Simulation summary

The (100) surface of Ag1 As1 Li2 S4 in I4̄2m (13.9 Å film) was studied in GAM, where its electron affinity χ equals 4.64 eV. A (001) film of IrNiO4 (about 10 Å thick (on the ordered crystal's own axes), with N for the outermost O) was studied in PBEsol, where its nearest-neighbor distance averaged over all atoms equals 1.843 angstrom, its thickness d from the bottommost to the topmost atom equals 9.135 angstrom and its first-neighbor distance from a substitutional site to the film's host atoms equals 1.753 angstrom. Within MACE-MPA-0 (machine-learned potential), the (110) surface of Nb3Cr in Fm-3m (6.7 Å film) is found to have a specific surface energy of 2.13 J/m^2. Within r²SCAN, the (110) surface of Cl6 Fr2 Ni1 in Fm3̄m (3.6 Å film) is found to have a calculated E_g of 1.23 eV. Within HSE03, a (001)-oriented slab of Pd1 V1 (about 12 Å thick) is found to have an electronic DOS in a window of about ±0.2 eV centered on the Fermi energy of 1.151 states/eV per atom. A neutral O vacancy (next to 2 Ir and 1 Mo) in MoIr3O8 in R-3 (24-atom cell) was studied in PBEsol+DMFT, where its largest persistent d-electron local moment in the paramagnet equals 0.530 Bohr magnetons and its largest instantaneous d-shell magnetic moment equals 1.741 Bohr magnetons. In the lab, undoped ZnO (wurtzite, P63mc) shows a band gap of 3.35 eV (300 K, direct). Within PBEsol, a calcium dopant on a zinc site (Ca_Zn) in B1 zinc oxide (1 in 27) is found to have a calculated max. energy gap near E_F of 0.973 eV and a calculated E_LUMO − E_HOMO of 0.973 eV. In the lab, SnS2 (P-3m1) shows a band gap of 2.21 eV (single crystal, grown by chemical vapor transport). A silicon dopant on a tin site (Si_Sn) in 1T-tin disulfide (11.1% Si) was studied in HSE06, where its calculated max. energy gap near E_F equals 2.228 eV and its calculated E_LUMO − E_HOMO equals 2.228 eV. Cr substituting for Ru in PdRuF6 in R-3 (1 in 4) was studied in PBEsol, where its electronic DOS in a window of about ±0.4 eV centered on the Fermi energy equals 0.573 states/eV per atom, its spin polarisation in the vicinity of the Fermi level equals -27.99 %, its net spin magnetization integrated over the cell equals 1.392 Bohr magnetons and its highest spin magnetic moment among all atomic sites equals 1.915 Bohr magnetons. The (100) surface of In1 Mg1 Pt2 in I4/mmm (4.2 Å film) was studied in HISS (remark: doubtful: it includes the strain energy of another functional's geometry), where its specific surface energy equals 1.33 J/m^2. A beryllium dopant on a cobalt site (Be_Co) in γ′-TaCo₃ (1 in 24) was studied in SevenNet-0 (machine-learned potential), where its substitutional energy equals 0.25 eV. The (010) surface of In3 La2 Te6 Y1 in C2/m (6.7 Å film) was studied in BEEF-vdW, where its electron affinity χ equals 3.61 eV. Within r²SCAN+rVV10, Fr2AgF6 in Fm-3m (remark: doubtful: a missing or small moment may come from starting with too little spin, or none) is found to have an electronic DOS in a window of about ±0.4 eV centered on the Fermi energy of 0.608 states/eV per atom. A neutral missing barium atom (V_Ba) (next to 8 Ba) in Ba5 Ca1 in P4/mmm (24-atom cell, Ca-rich) was studied in HSE06 (remark: doubtful: it includes the strain energy of another functional's geometry), where its formation enthalpy equals 1.13 eV. Within r²SCAN, the (0001) surface of Rh2Cu2Zn3 in R-3m (18.1 Å film) is found to have a specific surface energy of 1.54 J/m^2. The (010) surface of Ga2 Pd1 Y2 in C2/m (8.6 Å film) was studied in r²SCAN+SOC, where its work function φ equals 3.58 eV. Within SOGGA11, Mn7FeAl8 in Cmmm (middle pair) (remark: doubtful: it includes the strain energy of another functional's geometry) is found to have a pair association energy (negative favors association) of 0.126 eV. A neutral phosphorus-on-arsenic antisite defect (P_As) in As1 Ga1 In2 P2 in Cm (36-atom cell, from the pure elements) was studied in SOGGA (remark: doubtful: it includes the strain energy of another functional's geometry), where its formation enthalpy equals -0.03 eV. Within SevenNet-0 (machine-learned potential), a neutral missing chromium atom (V_Cr) (site 3 of 3) in Cr3 N4 Nb4 W1 in P4mm (48-atom cell, from the pure elements) is found to have a formation enthalpy of 2.00 eV. In the lab, bulk Ba2 S6 Th1 (P42/nmc) shows a band gap of 2.46 eV (optical measurement). Within HSE06, the (100) surface of Ba2 S6 Th1 in P4₂/nmc (8.2 Å film) is found to have a calculated lowest direct bandgap of 1.831 eV. A sheet of PbZnSeTe was studied in HSE06, where its calculated max. energy gap near E_F equals 2.067 eV and its calculated E_LUMO − E_HOMO equals 2.067 eV. A neutral tellurium-on-bismuth antisite defect (Te_Bi) (8-fold site) in Bi1 O4 Te1 in Cc (24-atom cell, from the pure elements) was studied in r²SCAN, where its formation enthalpy equals 2.96 eV. Within BEEF-vdW, the (010) surface of Au1 Ta4 in Fmmm (9.0 Å film) (remark: doubtful: it includes the strain energy of another functional's geometry) is found to have a specific surface energy of 2.15 J/m^2. Neutral interstitial antimony (Sbᵢ) in Pd4 Sb4 Zr3 in I4̄2m (33-atom cell) was studied in r²SCAN, where its maximum atomic displacement in the host lattice equals 0.226 angstrom.